Simulation summary

- tetragonal BaGeLi2S4 (space group I-42m): DFT (r2SCAN) cell parameter a 6.666 Å, unit-cell parameter c 8.142 Å [measured: a = 6.638, c = 8.033 Å (tetragonal)]
- defect chalcopyrite CdAl2Te4 (space group I-4), Au substituting for Cd, 1 in 5: DFT (PBE) cell parameter a 6.280 Å, unit-cell parameter c 11.82 Å, ⟨d⟩ from the doped site to its 4 NNs 2.770 Å, relative change in volume per atom -0.761 %
- δ′-NTi2: DFT (PBEsol) cell parameter a 4.112 Å, unit-cell parameter c 8.780 Å, ρ 4.909 g cm⁻³, nearest-neighbor distance averaged over all atoms 2.034 Å, shortest nearest-neighbor distance 2.034 Å [measured: a = 4.198, c = 8.591 Å (delta', ThSi2 type, 298 K, composition about 38 at.% N); NTi2 (P42/mnm): density = 4.91 g/cm³ (X-ray density)]
- Ta3Nb2VC3 (space group P3m1), Sc substituting for Nb (site 1 of 2), 1 in 8: DFT (PBEsol) cell parameter a 3.074 Å, unit-cell parameter c 14.59 Å, ⟨d⟩ from the doped site to its 3 NNs 2.242 Å, relative change in volume per atom 0.392 %
- CoSbS (space group P213): DFT (PBE) cell parameter a 5.844 Å, ρ 7.081 g cm⁻³, nearest-neighbor distance averaged over all atoms 2.395 Å, shortest nearest-neighbor distance 2.329 Å [measured: a = 5.844 Å (ullmannite type, high-pressure modification, 298 K), density = 7.08 g/cm³ (ullmannite type, 298 K, high-pressure modification, X-ray density)]
- monoclinic Pt4SSe7 (space group Pm): PBE+D3(BJ) cell parameter a 4.816 Å, cell parameter along the b axis 7.492 Å, unit-cell parameter c 6.491 Å, ρ 9.678 g cm⁻³, nearest-neighbor distance averaged over all atoms 2.486 Å, cell angle beta (conventional cell) 90.03 degrees
- trigonal Ga8SSe3Te4 (space group P3m1): PBE+D3(BJ) cell parameter a 3.918 Å, unit-cell parameter c 32.26 Å
- RuCuAl4 (space group P4/mmm), Pt substituting for Cu, 12.5% Pt: DFT (PBE) cell parameter a 4.306 Å, unit-cell parameter c 5.468 Å, ⟨d⟩ from the doped site to its 10 NNs 2.629 Å, relative change in volume per atom 0.348 %
- monoclinic Cd3SSe2 (space group Cm): DFT (r2SCAN) cell parameter a 15.79 Å, cell parameter along the b axis 4.281 Å, unit-cell parameter c 10.18 Å
- trigonal AlInN2 (space group P3m1): PBE+D3(BJ) cell parameter a 3.048 Å, unit-cell parameter c 15.96 Å
- B4N3P (space group Cm), C substituting for N (site 2 of 3), 1 in 12: DFT (PBE) cell parameter a 9.168 Å, cell parameter along the b axis 2.687 Å, unit-cell parameter c 4.844 Å, ⟨d⟩ from the doped site to its 4 NNs 1.635 Å, relative change in volume per atom 0.038 %
- orthorhombic GeRuS (space group Pmn21): DFT (r2SCAN) cell parameter a 2.969 Å, cell parameter along the b axis 5.312 Å, unit-cell parameter c 6.064 Å
- lithium niobite (LiNbO2), +1% biaxial strain in the (0001) plane: DFT (PBE) cell parameter a 2.948 Å, unit-cell parameter c 10.48 Å [measured: unstrained LiNbO2 (P63/mmc): a = 2.921, c = 10.459 Å (diffraction)]
- tetragonal Ga2O4Zn (space group I41/amd), substitutional gold impurity at the zinc site (AuZn), on 1 of 4 sublattice sites: DFT (PBEsol) cell parameter a 5.945 Å, unit-cell parameter c 8.480 Å, ⟨d⟩ from the doped site to its 4 NNs 2.133 Å, relative change in volume per atom 2.929 %
- delafossite CoO2Pd: DFT (PBEsol) cell parameter a 2.815 Å, unit-cell parameter c 17.69 Å, ρ 8.097 g cm⁻³, nearest-neighbor distance averaged over all atoms 1.912 Å, shortest nearest-neighbor distance 1.884 Å [measured: a = 2.83, c = 17.743 Å (delafossite)]
- orthorhombic NbO5Ta (space group Pmc21), substitutional ruthenium impurity at the tantalum site (RuTa), on 1 of 4 sublattice sites: DFT (PBEsol) cell parameter a 3.510 Å, cell parameter along the b axis 12.10 Å, unit-cell parameter c 5.527 Å, ⟨d⟩ from the doped site to its 5 NNs 1.875 Å, relative change in volume per atom -3.017 %
- Sn5Ge11 (space group P3m1): DFT (PBEsol) cell parameter a 4.203 Å, unit-cell parameter c 27.58 Å
- orthorhombic Ge2N2O (space group Cmc21): DFT (PBE) cell parameter a 9.459 Å, cell parameter along the b axis 5.849 Å, unit-cell parameter c 5.193 Å, ρ 4.375 g cm⁻³, nearest-neighbor distance averaged over all atoms 1.816 Å, shortest nearest-neighbor distance 1.793 Å [measured: a = 9.312, b = 5.755, c = 5.105 Å (diffraction, on the paper's own axes)]
- monoclinic PtS4Sn (space group C2/m): PBE+D3(BJ) cell parameter a 12.48 Å, cell parameter along the b axis 3.615 Å, unit-cell parameter c 6.256 Å, ρ 5.984 g cm⁻³, nearest-neighbor distance averaged over all atoms 2.427 Å, cell angle beta (conventional cell) 119.6 degrees
- HfTiN2 (space group P4/nmm): DFT (r2SCAN) cell parameter a 3.114 Å, unit-cell parameter c 8.800 Å
- orthorhombic Nb2S3Te (space group Pmn21): PBE+D3(BJ) cell parameter a 3.281 Å, cell parameter along the b axis 5.897 Å, unit-cell parameter c 12.77 Å
- AlC2Ta3 MAX phase, substitutional tungsten impurity at the tantalum site (WTa) (6-fold site), 5.56% W-doped: DFT (r2SCAN) cell parameter a 3.088 Å, unit-cell parameter c 19.18 Å, ⟨d⟩ from the doped site to its 6 NNs 2.201 Å, relative change in volume per atom -0.321 %
- tetragonal Ba2FeNbO6 (space group P4/mmm): DFT (PBEsol) (remark: not the ground state) cell parameter a 3.983 Å, unit-cell parameter c 8.204 Å
- MgZnO2 (space group Cm), Al substituting for Mg (site 1 of 2), 1 in 9: DFT (r2SCAN) cell parameter a 5.625 Å, cell parameter along the b axis 9.746 Å, unit-cell parameter c 5.179 Å, ⟨d⟩ from the doped site to its 4 NNs 1.794 Å, relative change in volume per atom 0.081 %
- monoclinic InNbS2Se2 (space group Pm): PBE+D3(BJ) cell parameter a 5.796 Å, cell parameter along the b axis 3.569 Å, unit-cell parameter c 6.654 Å, ρ 5.187 g cm⁻³, nearest-neighbor distance averaged over all atoms 2.521 Å, average bond length from In to its 6 closest atoms 2.704 Å
- cubic La3Sn (space group Pm-3m), substitutional cadmium impurity at the tin site (CdSn), on 1 of 8 sublattice sites: DFT (PBE) cell parameter a 5.050 Å, ⟨d⟩ from the doped site to its 12 NNs 3.610 Å, relative change in volume per atom 0.151 %
- rhombohedral GeSb2Se2Te2 (space group R3m): rev-vdW-DF2 cell parameter a 4.169 Å, unit-cell parameter c 38.61 Å, ρ 6.253 g cm⁻³, nearest-neighbor distance averaged over all atoms 2.905 Å, mean interlayer distance 12.87 Å
- TiMoSi4 (space group F222): DFT (PBE) cell parameter a 4.692 Å, cell parameter along the b axis 8.286 Å, unit-cell parameter c 8.562 Å, ρ 5.112 g cm⁻³, nearest-neighbor distance averaged over all atoms 2.517 Å, shortest nearest-neighbor distance 2.495 Å
- tetragonal ORbTl (space group P4/nmm), substitutional nitrogen impurity at the oxygen site (NO), on 1 of 8 sublattice sites: DFT (PBEsol) cell parameter a 5.117 Å, unit-cell parameter c 6.957 Å, avg. dopant–NN distance 2.031 Å, relative change in volume per atom -1.767 %
- hexagonal MoSe4Ta (space group P-6m2), substitutional tungsten impurity at the molybdenum site (WMo), -0.75% biaxial strain in the (0001) plane, 1/4 doping: PBE+D3(BJ) cell parameter a 3.328 Å, unit-cell parameter c 12.72 Å, ⟨d⟩ from the doped site to its 6 NNs 2.539 Å, relative change in volume per atom 0.059 %
- MgSnTe4Ti, substitutional bismuth impurity at the tin site (BiSn) in a sheet, on 1 of 4 sublattice sites: DFT (PBE) cell parameter a 4.160 Å, thickness t measured between outermost atomic centres 11.02 Å, ⟨d⟩ from the doped site to its 3 NNs 2.993 Å, ΔA_atom/A_atom 2.488 %
- orthorhombic HfO6Pb2Ti (space group Pmm2), substitutional vanadium impurity at the titanium site, on 1 of 4 sublattice sites: DFT (PBEsol) cell parameter a 4.009 Å, cell parameter along the b axis 7.912 Å, unit-cell parameter c 4.225 Å, ⟨d⟩ from the doped site to its 5 NNs 1.912 Å, relative change in volume per atom -0.053 %